Calculated properties

PtPdSi (I-4m2); GGA-PBEsol; density of states within about 0.4 eV of the Fermi level: 0.418 states/eV per atom
WMoSi4, (100) film, about 8 Å thick ({001} on the underlying tetragonal axes), with Ge for the outermost Si; PW91; density of states within about 0.2 eV of the Fermi level: 0.570 states/eV per atom
Al₃BN₄ (No. 36), neutral Cu interstitial defect (Cuᵢ), 32-atom supercell; LDA (remark: doubtful); net spin moment of the cell: 0.000 μB; largest spin moment on one atom: 0.000 μB
In₆TeSe₂S₃ (No. 8), ultrathin sheet, layer number N = 1; LDA (remark: doubtful); electron affinity: 4.83 eV
Mg₂AgZn (No. 225); r²SCAN; volume: 17.7 Å³ per atom
TaNb₂N₃ (No. 187), C at the N position (CN) (next to 3 Nb and 3 Ta), with 16.7% carbon; GGA-PBE; density of states within about 0.4 eV of the Fermi level: 0.263 states/eV per atom
TaNbN (P3m1), neutral C interstitial, 27-atom cell, from the pure elements; GGA-PBE (remark: doubtful: it includes the strain energy of another functional's geometry); formation energy: 0.11 eV
1:2 ordered perovskite Ba₃MgNb₂O₉, Ti at the Nb position (TiNb), with 16.7% titanium; vdW-DF-cx; net spin moment of the cell: 0.982 μB; largest spin moment on one atom: 0.085 μB
HgZnSTe (No. 156), Ga at the Hg position (GaHg) (next to 4 S), 1 out of 8; RPBE; theoretical gap between filled and empty levels: 0.000 eV
α-SnSe, ultrathin sheet, thickness of 2 layers; rev-vdW-DF2; mean distance to the nearest neighbour: 2.746 Å; height between the outermost atoms: 8.747 Å; mean spacing of the layers: 5.821 Å
Y3InN4 (Pm-3m); r²SCAN; density: 6.367 g/cm³; mean distance to the nearest neighbour: 2.425 Å; lattice constant a: 4.851 Å; mean distance from Y to its 6 nearest neighbours: 2.425 Å; mean distance from In to its 6 nearest neighbours: 2.425 Å
PbGe₃Te₄ (No. 8); PET-OMat-S (machine-learned potential); volume: 30.3 Å³ per atom
TaMoSe3Te (P3m1), Nb substituting for Mo, 1 in 4; r²SCAN (remark: doubtful: it includes the strain energy of another functional's geometry); substitution energy: -0.64 eV
TiNbRu₂(1 1 0) slab (No. 123), 8.6 Å thin film; GGA-PBEsol; work function: 4.55 eV
InTe(101̄0) slab (No. 194), 3.7 Å thin film; GGA-PBE; work function: 4.14 eV
InAl3N3As (P3m1), neutral As-on-Al antisite (next to 1 N), under +3% of biaxial strain in the (0001) plane (on the ordered crystal's own axes), 32-atom cell, from the pure elements; GGA-PBE (remark: doubtful: it includes the strain energy of another functional's geometry); formation energy: 0.72 eV
D019 Fe₃Ga(0001) slab (No. 194), 4.1 Å thin film; GGA-PBEsol; work function: 4.92 eV
MnCl2 (C2/m), Se substituting for Cl, 1 in 24; HSE03; theoretical widest gap near the Fermi level: 2.789 eV; theoretical gap between filled and empty levels: 0.639 eV; net spin moment of the cell: 1 μB; largest spin moment on one atom: 4.495 μB
In3Ga3PAs5 (P3m1), neutral As interstitial, 36-atom cell; GGA-PBE; theoretical gap between filled and empty levels: 0.000 eV
tetragonal WO₃ (No. 130); GGA-PBEsol; theoretical band gap: 1.03 eV [measured: WO3 (P21/c): band gap 2.8 eV (approximate)]
Ga3AsSb2 (P3m1), S substituting for Sb (site 2 of 2), 1 in 8; GGA-PBE; density of states within about 0.4 eV of the Fermi level: 0.123 states/eV per atom
LaSi₂TaO₈ (No. 119), Sb at the Si position (SbSi) (site 1 of 2), with 25% antimony; GGA-PBE (remark: doubtful); net spin moment of the cell: 0.103 μB; largest spin moment on one atom: 0.021 μB
Sr₂Ca₂SiGe(1 0 0) slab (No. 31), 4.9 Å thin film; LDA; work function: 2.29 eV
rock-salt ZrN (Fm-3m), (001) surface, 9.2 Å film; GGA-PBE; density of states within about 0.2 eV of the Fermi level: 0.445 states/eV per atom
CdHgSeTe(112̄0) slab (No. 156), 9.1 Å thin film; HSEsol; theoretical smallest direct gap: 1.750 eV
FeNiB2, (010) film, about 9 Å thick (on the ordered crystal's own axes), with Co for the outermost Fe; GGA-PBE; work function: 5.11 eV
Ge₁₁Si₃ (No. 1); r²SCAN; theoretical widest gap near the Fermi level: 0.666 eV; theoretical gap between filled and empty levels: 0.666 eV
SnSi₃C₂Ge₂ (No. 25), Sb at the Ge position (SbGe) (2-fold site), at a (001) biaxial strain of +3% (ordered structure's axes), site fraction 1/8; GGA-PBEsol; density of states within about 0.4 eV of the Fermi level: 0.226 states/eV per atom
D023 TiAl₃(1 0 0) slab, 3.9 Å thin film; GGA-PBE; mean distance to the nearest neighbour: 2.694 Å; distance between the film's outermost nuclei: 2.659 Å; shortest distance between two atoms: 2.650 Å
CsCd4As3 (R-3m), (11-20) surface, 9.0 Å film; r²SCAN; surface energy: 0.38 J/m²
tetragonal SiS₂ (No. 122); PET-OMAD-S (machine-learned potential); volume: 21.8 Å³ per atom [measured: volume 21.34 Å³/atom (diffraction)]
ThCr2Si2-type BaPd₂As₂(1 0 0) slab, 8.9 Å thin film; GGA-PBEsol; theoretical band gap: 0.00 eV [measured: bulk BaPd2As2 (I4/mmm): band gap 0 eV (a metal, no gap)]